First-principles data

[DFT-PBEsol] CuW (P4/mmm, No. 123): volume = 14 Å³ per atom
[DFT-PBE] B2 CuSc (Pm-3m, No. 221): volume = 17 Å³ per atom [observed: volume = 17.26 Å³/atom (diffraction)]
[r²SCAN+D4] GaAlNSb (R3m), at 2 GPa (remark: doubtful: the k-mesh, or the interpolation on it, may be too coarse): density of states N(E) averaged over approximately E_F ± 0.2 eV = 0.223 states/eV per atom, average band velocity magnitude at E_F = 9.672 10⁵ m/s
[AM05] Ni3Pt5Ge2Si6 (Pm, No. 6), +2.25% [100] uniaxial strain, lateral dimensions fixed: theoretical band gap = 0.0 eV